Q: What does mBJ give for Pb2Zr3O8 [C2/m]?
A: The electron effective mass is 1.57 m_e.

Q: What does LDA give for MgTi3Co4 [R-3m]?
A: The net spin moment is 0.13 μB per atom.

Q: What does LDA give for RbKCdO2 [I4mm] (+3% biaxial strain in the (001) plane)?
A: The mh* (harmonic average over directions) is 2.313 m_e.

Q: What does GGA-PBEsol give for TiPt4Al3 [P4/mmm]?
A: The electronic DOS in a window of about ±0.2 eV centered on the Fermi energy is 0.459 states/eV per atom.

Task: estimate the GGA-PBEsol result for TaRhAl5 [P4/mmm] (fixed ZrRhAl5 cell).
Answer: compression modulus 112 GPa

Task: estimate the HLE17 result for CsMnO2 [Fd-3m].
Answer: net spin moment 1.00 μB per atom

Q: What does HSE06+D3(BJ) give for C16H12O2Se9 [P-1] (remark: doubtful)?
A: The electron effective mass is 7.01 m_e.

Q: What does optB88-vdW give for L12 Ni3Sn [Pm-3m] (+0.5% biaxial strain in the (001) plane)?
A: The calculated Eg is 0.00 eV.
In the lab, unstrained Ni3Sn (P63/mmc) shows a band gap of 0 eV (metallic, no gap).